First-principles data

crystal & space group & theory & shear modulus G [GPa] & modulus of elasticity in tension [GPa] & measured \\
\hline
O$_{4}$Sc$_{2}$Y & No. 63 & DFT-r2SCAN & 102 & 257 & - \\
Ag$_{2}$GeNiO$_{4}$ & No. 10 & r2SCAN+U & 47 & 129 & - \\
Ni$_{3}$RhSi$_{4}$ & No. 31 & DFT-r2SCAN & 78 & 206 & - \\
AlO$_{6}$Ta$_{2}$ & No. 136 & DFT-r2SCAN & 131 & 336 & - \\
Hf$_{3}$Rh & No. 121 & DFT-PBEsol & 26 & 73 & - \\
B$_{6}$Na & No. 221 & DFT-r2SCAN & 88 & 218 & - \\
AsBaF & No. 63 & r2SCAN+rVV10 & 27 & 68 & - \\
cubic CeO$_{2}$ & - & DFT-r2SCAN & 78 & 206 & shear modulus = 82.7 GPa (cubic fluorite, ceramic, ultrasonic shear sound speed and XRD density), Young's modulus = 200 GPa (ceramic, 297 K) \\
MgCo4Zn & F-43m & DFT-r2SCAN & 61 & 161 & - \\
CaGd$_{2}$Te$_{4}$ & No. 12 & DFT-r2SCAN & 20 & 48 & - \\
BiSbTe$_{3}$ & No. 10 & r2SCAN+rVV10 & 19 & 47 & - \\
Ag$_{2}$LiMg$_{2}$ & No. 63 & DFT-r2SCAN & 25 & 65 & - \\
Cu$_{2}$GeS$_{4}$Sr & No. 154 & DFT-r2SCAN & 33 & 85 & - \\
CuMnO2 & C2/m & DFT-r2SCAN & 45 & 121 & - \\
GeNi$_{5}$ & No. 123 & DFT-r2SCAN & 91 & 239 & - \\
LaSr$_{4}$Te$_{5}$ & No. 87 & r2SCAN+rVV10 & 25 & 61 & - \\
orthorhombic Ho$_3$GeSe$_2$ & Immm & DFT-r2SCAN & 54 & 132 & - \\
Au$_{7}$Cu$_{3}$ & No. 123 & DFT-r2SCAN & 23 & 67 & - \\
rhombohedral AgSr$_8$N$_4$ & R$\bar{3}$m & r2SCAN+rVV10 & 15 & 38 & - \\
AlNZr$_{3}$ & No. 221 & DFT-r2SCAN & 19 & 55 & - \\
CdHg$_{2}$S$_{3}$ & No. 9 & DFT-r2SCAN & 15 & 42 & - \\
BiTeTi$_{3}$ & No. 129 & DFT-r2SCAN & 19 & 48 & - \\
Cu2MgSiSe2S2 & Pmn21 & r2SCAN+rVV10 & 27 & 73 & - \\
Sm2PbTe & I41/amd & r2SCAN+rVV10 & 35 & 87 & - \\
Sc$_{2}$TeY & No. 63 & r2SCAN+rVV10 & 42 & 105 & - \\
K$_{2}$O$_{2}$Pt & No. 71 & DFT-r2SCAN & 20 & 55 & - \\
Sc2ZnS & R-3m & DFT-r2SCAN & 47 & 119 & - \\
Sc10Ga3Sb3 & P-62m & DFT-r2SCAN & 58 & 141 & - \\
Nb5Si3 & I4/mcm & DFT-r2SCAN & 135 & 332 & Young's modulus = 330 GPa \\
BSn$_{3}$Zr$_{5}$ & No. 193 & DFT-r2SCAN & 82 & 199 & - \\
CGeTiV & No. 186 & DFT-r2SCAN & 111 & 276 & - \\
C$_{2}$Cr$_{3}$Ga & No. 194 & DFT-r2SCAN & 66 & 172 & - \\